Calculated properties

C54-TiSi2
functional: PBEsol
atomic volume: 13.9 Å³ per atom
experiment: volume 14.14 Å³/atom (diffraction)

As2 Ge2 Te5 (P-3m1, trigonal)
functional: LDA
remark: without LO-TO splitting
highest phonon wavenumber at q = 0 (without LO–TO splitting): 195 1/cm

ordered Mg0.5Zn0.5O (Cm, monoclinic), +2% (010) biaxial strain
functional: GLLB-SC
conduction-band effective mass: 0.36 m₀

Ag3 Au2 In3 (Pmm2, orthorhombic)
functional: MACE-MPA-0 (machine-learned potential)
remark: without LO-TO splitting
highest phonon wavenumber at q = 0 (without LO–TO splitting): 135 1/cm

K2ZrWO6 (P4/mmm), at 9 GPa
functional: r2SCAN
volume change: -4.688 %

Hg1 Pb1 S2 (R-3m, rhombohedral)
functional: PBE
remark: without LO-TO splitting
highest phonon wavenumber at q = 0 (without LO–TO splitting): 220 1/cm

Pd4 Si1 V1 (Pmmn, orthorhombic)
functional: PBE
remark: not the ground state
atomic volume: 14.7 Å³ per atom

Nb2CO (R-3m), -1% uniaxial strain along [1-100]
functional: PBE
D(E) averaged from about 0.2 eV below to about 0.2 eV above E_F: 0.289 states/eV per atom
average electron speed at the Fermi level: 7.340 10⁵ m/s

Fe1 Mn1 Ni1 Pt1 (Cmmm, orthorhombic)
functional: r2SCAN
net spin moment: 1.82 μ_B/atom

ordered Hf0.5Zr0.5N (P-6m2, hexagonal)
functional: PET-OMat-S (machine-learned potential)
stiffness matrix element C44: 113.6 GPa
Hill-averaged Poisson ratio: 0.253
v_L (polycrystal): 6.406 km/s
transverse acoustic velocity v_T in polycrystalline form: 3.686 km/s
θ_D from elastic constants: 533.3 K

cubic perovskite CsCdF3 (Pm-3m, cubic), +2.4% shear deformation between [001] and [110]
functional: HSE06@PBE
theoretical bandgap: 5.21 eV

As1 B1 (P-6m2, hexagonal)
functional: LDA
conduction-band effective mass: 0.33 m₀

N7 Nb6 Ta1 (R-3m, rhombohedral)
functional: PBE
unit-cell edge length a: 3.128 Å
lattice parameter c: 53.57 Å
crystal density: 9.180 g/cm³
average nearest-neighbor distance: 2.203 Å

WMoN2 (P3m1)
functional: PBEsol
heat of formation: -0.52 eV per atom

InGaP2 (P3m1), +1.2% biaxial strain in the (0001) plane
functional: PBEsol
out-of-plane strain ε_⊥ for the (0001) orientation: -0.548 %

antiperovskite ZnCo3C, without spin polarization
functional: PBEsol
unit-cell edge length a: 3.693 Å
crystal density: 8.378 g/cm³
average nearest-neighbor distance: 2.000 Å

ordered BaSe0.5S0.5 (P4/mmm, tetragonal), +2.4% (001) biaxial strain
functional: PBEsol
lowest zone-center optical phonon frequency (negative if imaginary): 54.94 1/cm

Al3 B5 N8 (Cm, monoclinic), +1% uniaxial deformation along [100]
functional: r2SCAN
unit-cell edge length a: 9.772 Å
lattice constant b: 5.500 Å
lattice parameter c: 4.828 Å
crystal density: 3.382 g/cm³
average nearest-neighbor distance: 1.641 Å
shortest B–neighbor distance in the first coordination shell: 1.571 Å

Mo1 Na2 O6 Re1 (R-3, rhombohedral), +1.2% shear deformation between [1-100] and [0001]
functional: SevenNet-0 (machine-learned potential)
total energy per atom referenced to zero strain: 0.132 meV per atom
shear stress τ: 0.318 GPa

Al3 Cu1 (P4/mmm, tetragonal)
functional: r2SCAN
D(E) averaged from about 0.2 eV below to about 0.2 eV above E_F: 0.279 states/eV per atom
ΔE relative to Cmmm: -54.29 meV per atom

MnCo3 (Pmmm)
functional: MEAM (force field)
lowest zone-center optical phonon frequency (negative if imaginary): 131.7 1/cm

Ni1 Sb2 Te4, 2D sheet, biaxial strain ε_∥ = +3%
functional: PBEsol
work function Φ: 4.45 eV

Al1 Ga1 In1 Sb3 (P3m1, trigonal)
functional: PET-MAD-S 1.6 (machine-learned potential)
atomic volume: 31.1 Å³ per atom

Al1 In1 P1 Sb1 (R3m, rhombohedral), pressure: 3 GPa
functional: PBEsol
atomic volume: 26.0 Å³ per atom